* CsLu7S11 [Cmce]: PBEsol formation energy -2.04 eV/atom
* Ba2YInTe5 [Cmc2_1]: r2SCAN+D3 formation energy -1.58 eV/atom
* ilmenite (FeTiO3): r2SCAN, under hydrostatic pressure bulk modulus B_0 201 GPa; vs experimental value: bulk modulus 177 GPa (ilmenite, isothermal, K' fixed at 4, high-pressure X-ray diffraction)
* cubic VN: MACE-MPA-0 (a learned potential that was trained on PBE), at its own relaxed structure and not DFT's formation energy -0.98 eV/atom; vs experimental value: formation enthalpy -217 kJ/mol, or -1.12 eV/atom (cubic)
* cubic Laves phase GdRh2: LAK spin magnetic moment of Gd 7.16 Bohr magnetons
* δ-Y2S3 [P2_1/m]: r2SCAN0 calculated E_g (direct) 3.33 eV; vs experimental value: band gap 2.58 eV (monoclinic)
* LiEuPSe4 [Ama2]: HSE06 mean atomic volume 26.6 Å3/atom
* zircon-type HoVO4: B3LYP single-crystal elastic constant C33 316 GPa, single-crystal elastic constant C44 49.9 GPa, single-crystal elastic constant C66 21.7 GPa; vs experimental value: C33 310.5 GPa, C44 48.5 GPa, C66 16.07 GPa